Computed values

At the PET-OMat-S (machine-learned potential) level, Ga at the Au position (4-fold site) in Au3Ni3Te8 in R-3m (1 out of 6) shows a substitution energy E_sub of -0.09 eV.
At the vdW-DF2 level, the (010) surface of YO2 in C2/m (5.6 Å film) shows an E_vac − E_VBM of 4.19 eV.
According to HSE06, the (10-10) surface of ordered Sn0.25Si0.25Ge0.5 in P-3m1 (7.1 Å layer with hydrogen surface passivation) has a calculated minimum direct band gap of 1.244 eV.
At the r²SCAN level, the (11-20) surface of ZnAuLaAs2 in P3m1 (thickness t = 4.3 Å) shows a mean nearest-neighbour (NN) spacing of 2.596 angstrom, a distance between the top and bottom atomic planes of the slab of 2.809 angstrom and a minimum interatomic distance of 2.459 angstrom.
According to r2SCAN+rVV10, the (10-11) surface of Zn3Ni2Pd2 in R-3m (thickness t = 10.5 Å) has an average DOS within approximately ±0.2 eV of the Fermi level of 0.473 states/eV per atom.
According to r²SCAN, the (11-20) surface of Pd2LaSrAs2 in P-3m1 (thickness t = 8.6 Å) has an average DOS within approximately ±0.2 eV of the Fermi level of 0.748 states/eV per atom.
According to HSE06, LiBaBi in P4/nmm has a calculated largest gap near EF of 0.663 eV and a calculated energy of the lowest unoccupied state relative to the highest occupied state of 0.663 eV.
At the MACE-MPA-0 (machine-learned potential) level, ZrNiGeAs in P4/nmm shows a VRH shear modulus G of 80.14 GPa, a Young's modulus (Voigt–Reuss–Hill average) of 201.5 GPa, a stiffness matrix element C11 of 238.0 GPa, a stiffness matrix element C12 of 99.03 GPa, a stiffness matrix element C13 of 101.8 GPa and a stiffness matrix element C33 of 176.1 GPa.
According to HSE06, a neutral Pt-on-Pd antisite (site 2 of 2) in PtPd3Te8 in C2/m (36-atom cell, from the pure elements) (remark: doubtful: it includes the strain energy of another functional's geometry) has a formation energy of -0.31 eV.
According to PBEsol, Ir4PbGe3 in Pm has an average DOS within approximately ±0.4 eV of the Fermi level of 0.465 states/eV per atom.
At the HSE06 level, the (1 0 0) surface of RuNiLaBaO6 in I-4 (thickness t = 11.1 Å) shows an E_vac − E_VBM of 6.27 eV.
At the PBEsol level, Sn2V in P6222 shows an atomic volume of 19.1 Å³ per atom. In experiments on Sn2V (Fddd), the volume is 20.24 Å³/atom (diffraction).
According to PBEsol, CdPb6Te7 in I4/mmm has a lattice parameter a of 4.529 angstrom and a length of lattice vector c of 44.47 angstrom.
According to r²SCAN, the (0 1 0) surface of Si5CGe4 in Cm (thickness t = 5.6 Å) (remark: doubtful: it includes the strain energy of another functional's geometry) has a γ_surf of 1.26 J/m^2.
According to PBEsol+U, the (0 0 1) surface of nickel tungstate (NiWO4) in P21/c (thickness t = 10.0 Å) (remark: doubtful: it includes the strain energy of another functional's geometry) has a γ_surf of 1.07 J/m^2.
According to r²SCAN, In5CN4 in I4/m has an optical reflectivity at a wavelength of 589 nm of 17.43 %, a real part of the complex refractive index at 589 nm of 2.325, an optical extinction coefficient at a wavelength of 589 nm of 0.455, a real part of the complex refractive index at 193 nm of 1.488 and an optical extinction coefficient at a wavelength of 193 nm of 2.244.